DFT results

Q: What does r2SCAN+rVV10 give for Mn12F23 [Imm2]?
A: The maximum local moment m_max is 4.22 μ_B, the net magnetization is 0.03 T and the energy by which FM order is favored over the best competing order is -23 meV per magnetic atom.

Experimentally, ScCrO3 (Pnma) has an ordered moment of 2.7 μB (for Cr, 1.5 K, neutron powder diffraction).
Q: What does r2SCAN+rVV10 give for orthorhombic perovskite scandium chromite?
A: The maximum local moment m_max is 2.31 μ_B, the net magnetization is 0.00 T and the energy by which FM order is favored over the best competing order is -23.3 meV per magnetic atom.

Q: What does r2SCAN give for MgMnNi3Cu [R3m]?
A: The maximum local moment m_max is 4.05 μ_B, the net magnetization is 0.81 T, the Fermi-level spin polarization magnitude is 48 % and the energy by which FM order is favored over the best competing order is 87 meV per magnetic atom.

Task: estimate the r2SCAN+U result for cubic cobalt dioxide [Pa-3].
Answer: maximum local moment m_max 0.44 μ_B, net magnetization 0.49 T and energy by which FM order is favored over the best competing order 5 meV per magnetic atom

Q: What does r2SCAN give for tetragonal TcP2O7 [I-42d]?
A: The maximum local moment m_max is 1.41 μ_B, the net magnetization is 0.00 T and the energy by which FM order is favored over the best competing order is -380 meV per magnetic atom.

Task: estimate the r2SCAN+U result for monoclinic cobalt metaborate [C2/c].
Answer: maximum local moment m_max 2.62 μ_B, net magnetization 0.00 T and energy by which FM order is favored over the best competing order -6 meV per magnetic atom

Q: What does r2SCAN give for BiMn6O8(PO4) [F-43m]?
A: The maximum local moment m_max is 3.64 μ_B, the net magnetization is 1.34 T, the Fermi-level spin polarization magnitude is 100 % and the energy by which FM order is favored over the best competing order is 7 meV per magnetic atom.

Task: estimate the PBE result for rhombohedral FeZr(BO3)2 [R-3].
Answer: maximum local moment m_max 3.39 μ_B, net magnetization 0.00 T and energy by which FM order is favored over the best competing order -2 meV per magnetic atom

Q: What does r2SCAN give for monoclinic NaFe(TeO3)2 [P21/c]?
A: The maximum local moment m_max is 3.94 μ_B, the net magnetization is 0.00 T and the energy by which FM order is favored over the best competing order is -10.8 meV per magnetic atom.

Q: What does vdW-DF3-opt2 give for orthorhombic TcOCl2F [Immm] (remark: the magnetic order is undecided)?
A: The maximum local moment m_max is 0.57 μ_B, the net magnetization is 0.16 T, the Fermi-level spin polarization magnitude is 61 % and the energy by which FM order is favored over the best competing order is -2 meV per magnetic atom.

Task: estimate the r2SCAN result for hexagonal Mn-Ir-Ga compound MnIrGa [P63/mmc].
Answer: maximum local moment m_max 3.80 μ_B, net magnetization 0.00 T, Fermi-level spin polarization magnitude 0.0 % and energy by which FM order is favored over the best competing order -36 meV per magnetic atom

Task: estimate the r2SCAN+U result for KLiMn2Si4O12 [C2/m].
Answer: maximum local moment m_max 3.26 μ_B, net magnetization 0.00 T and energy by which FM order is favored over the best competing order -60 meV per magnetic atom